{"compound": "MnFe4Co2", "space_group": "R3m, no. 160", "method": "SevenNet-0 (machine-learned potential)", "formation enthalpy [eV per atom]": 0.04}
{"compound": "ZrCo2Ni4", "system": "(101) surface slab, ~11 Å thick, indexed on the ordered crystal's axes", "method": "HSE06", "calculated band gap Eg [eV]": 0.00}
{"compound": "CsPdTe", "space_group": "C2/m, no. 12", "system": "(010)-oriented surface, 6.9 Å thick", "method": "HSE06", "calculated band gap Eg [eV]": 0.95}
{"compound": "W3Al8", "system": "(100) surface slab, thickness ≈ 13 Å, indexed as {320} in the underlying tetragonal cell, Ti substituted for the outermost Al", "method": "PBEsol", "DOS near EF (about ±0.2 eV) [states/eV per atom]": 0.423}
{"compound": "Zr2O", "space_group": "P42/mnm", "system": "(001) surface, 6.5 Å film", "method": "LDA", "remark": "doubtful: it includes the strain energy of another functional's geometry", "surface energy σ [J m-2]": 2.09}
{"compound": "Ga2Al2NP3", "space_group": "P1, no. 1", "system": "neutral point defect V_P (site 2 of 3), calculated in a cell of 32 atoms", "method": "PBEsol", "remark": "doubtful", "total spin moment per cell [Bohr magnetons]": 0.327, "highest spin moment of any atom [Bohr magnetons]": 0.027}
{"compound": "sodium aluminum tetrafluoride", "space_group": "Cmcm, no. 63", "system": "(110)-oriented surface, 10.6 Å thick", "method": "r2SCAN", "surface energy σ [J m-2]": 0.68}
{"compound": "ZrSn4S10", "system": "sheet", "method": "HISS", "ionization potential (IP) [eV]": 7.75}
{"compound": "YZrGe", "system": "(100) surface slab, ~8 Å thick, indexed on the ordered crystal's axes", "method": "r2SCAN", "DOS near EF (about ±0.2 eV) [states/eV per atom]": 0.944}
{"compound": "orthorhombic magnesium silicon nitride", "space_group": "Pna2_1, no. 33", "system": "point defect Ir_Si, 1 of 8 replaced", "method": "GW (G0W0@r2SCAN)", "calculated largest Eg near the Fermi energy [eV]": 1.706, "calculated gap between the highest occupied and lowest unoccupied levels [eV]": 1.706, "expt.": "undoped MgSiN2 (wurtzite-type superstructure, orthorhombic, Pna21): band gap 5.6 eV (powder, X-ray absorption and emission spectroscopy)"}
{"compound": "HfZrSi4C6", "space_group": "Cm", "method": "HSE06", "Hill shear modulus [GPa]": 74.86, "E_Hill [GPa]": 199.2, "mixing energy relative to ZrSi2C3 and HfSi2C3 in the Imm2 structure [meV/atom]": 0.442, "νH": 0.330, "polycrystalline P-wave velocity [km/s]": 7.509, "S-wave velocity of the polycrystalline material [km/s]": 3.779}
{"compound": "MnRh2S4", "space_group": "I41/amd", "system": "Cu substituting for Mn, 1 in 4", "method": "LDA", "total spin moment per cell [Bohr magnetons]": 4, "highest spin moment of any atom [Bohr magnetons]": 4.048}
{"compound": "ZnGePAs", "space_group": "I212121", "system": "B substituting for Ge, 1 in 8", "method": "TM", "remark": "doubtful: it includes the strain energy of another functional's geometry", "substitution energy E_sub [eV]": 0.90}
{"compound": "SrAg2Zn", "space_group": "R3m", "system": "(11-20) surface, 6.8 Å film", "method": "r2SCAN", "calculated band gap Eg [eV]": 0.00}
{"compound": "Ca2Y4AlGaO2", "space_group": "I4/mmm", "method": "SevenNet-0 (machine-learned potential)", "Hill shear modulus [GPa]": 37.91, "E_Hill [GPa]": 98.61, "maximum phonon frequency at Γ (simulation cell) [cm⁻¹]": 365.9, "mixing energy relative to CaY2AlO and CaY2GaO in the P4/mmm structure [meV/atom]": -3.994, "νH": 0.300, "polycrystalline P-wave velocity [km/s]": 5.477}
{"compound": "MoIr2", "space_group": "I4_1/amd, no. 141", "system": "(101)-oriented surface, 7.6 Å thick", "method": "r2SCAN+SOC", "remark": "doubtful: it includes the strain energy of another functional's geometry", "surface energy σ [J m-2]": 3.41}